Q: What does HSE give for orthorhombic Cr2 Ga1 Se8 V2 [No. 44]?
A: The calculated Eg (direct) is 0.27 eV.

Q: What does HSE give for tetragonal Ag2 As1 In1 Te4 [No. 82]?
A: The calculated Eg (direct) is 1.33 eV, the calculated Eg^SOC is 0.92 eV and the calculated spin-orbit-corrected direct band-gap energy is 1.25 eV.

Q: What does HSE give for Rb3Dy3US8 [R-3m] (remark: 4f levels left out)?
A: The calculated Eg (direct) is 2.73 eV.

Q: What does HSE give for SrCaU2O8 [R-3m]?
A: The calculated Eg (direct) is 4.01 eV, the calculated Eg^SOC is 3.49 eV and the calculated spin-orbit-corrected direct band-gap energy is 3.77 eV.

Task: estimate the HSE result for beta-BiI [C2/m].
Answer: calculated Eg (direct) 1.25 eV and calculated Eg^SOC 0.00 eV
In experiments on BiI (C2/m), the band gap is 0.09 eV (ARPES) and the band gap is 0.14 eV (ARPES on cleaved).

Task: estimate the HSE result for monoclinic Na2 O5 Te2 [No. 15].
Answer: calculated Eg (direct) 4.11 eV, calculated Eg^SOC 4.05 eV and calculated spin-orbit-corrected direct band-gap energy 4.07 eV

Q: What does HSE give for monoclinic Na1 O5 P1 Pu1 [No. 15]?
A: The calculated Eg (direct) is 2.84 eV.

Q: What does HSE give for monoclinic Ba1 Bi1 Li1 Se3 [No. 11]?
A: The calculated Eg (direct) is 2.10 eV, the calculated Eg^SOC is 1.48 eV and the calculated spin-orbit-corrected direct band-gap energy is 1.48 eV.